formula & space group & system & functional & remark & result & observed \\
\hline
tetragonal Ag2AlBO4 & I-4, No. 82 & Cd replacing Al, on 1 of 4 sublattice sites & r²SCAN & - & lattice parameter a 4.828 angstrom; length of lattice vector c 7.685 angstrom; average of the 4 shortest interatomic distances from the doping site 2.148 angstrom; change in average atomic volume 3.102 % & - \\
Nb2Co2GaSb & I-42d & - & GGA-PBEsol & - & hole effective mass (harmonic mean over directions) 0.506 m₀; VRH shear modulus G 92.49 GPa; VRH Young's modulus 237.0 GPa; elastic stiffness constant C11 322.4 GPa; elastic stiffness constant C12 110.6 GPa & - \\
tetragonal CdHgZn2S4 & I-4, No. 82 & - & GGA-PBEsol & - & E_f -0.60 eV atom⁻¹ & - \\
monoclinic RbTlS5 & Cm, No. 8 & neutral Tl vacancy, cell size N_atoms = 28 & mBEEF & - & net spin magnetic moment per cell 1 μB; maximum spin magnetic moment on a single atom 0.191 μB & - \\
Mo3Ni & Pm-3n & - & r²SCAN & - & VRH Poisson's ratio 0.316; longitudinal sound velocity vl (polycrystalline) 6.419 km s⁻¹; S-wave velocity of the polycrystalline material 3.332 km s⁻¹; elastic Debye temperature θD 456.5 K & - \\
tetragonal CoPtCu2(100) slab & I4/mmm, No. 139 & t_film = 5.5 Å & PET-OMat-S (machine-learned potential) & - & E_surf 1.83 J m-2 & - \\
tetragonal Ba2PdAg3Sb4 & P-4m2, No. 115 & - & N12 & - & average DOS within approximately ±0.4 eV of the Fermi level 0.428 states/eV per atom & - \\
tetragonal BaAu2InSn & P4/nmm, No. 129 & - & TASK & - & average DOS within approximately ±0.2 eV of the Fermi level 0.420 states/eV per atom & - \\
tetragonal Cu5Zn2Al(100) slab & I4/mmm, No. 139 & t_film = 3.7 Å & r²SCAN & - & average nearest-neighbor distance ⟨dNN⟩ 2.487 angstrom; film thickness (nucleus to nucleus) 2.103 angstrom; smallest interatomic separation 2.460 angstrom & - \\
triclinic CaCO3 (calcium carbonate) & P-1, No. 2 & - & GGA-PBEsol & - & atomic volume 11.9 A^3/atom & volume 12.03 Å³/atom (295 K, diffraction) \\
tetragonal Co2ZrSi2 & I4/mmm, No. 139 & - & r²SCAN & - & average DOS within approximately ±0.4 eV of the Fermi level 0.492 states/eV per atom & - \\
hexagonal ZrWMo2S8 & P-6m2, No. 187 & N replacing S (site 1 of 4), on 1 of 24 sublattice sites & HSE06+D3(BJ) & doubtful: the cells may differ in a second way, such as a distortion that only some of them made, so their differences needn't come from the stated change & average DOS within approximately ±0.4 eV of the Fermi level 0.082 states/eV per atom & - \\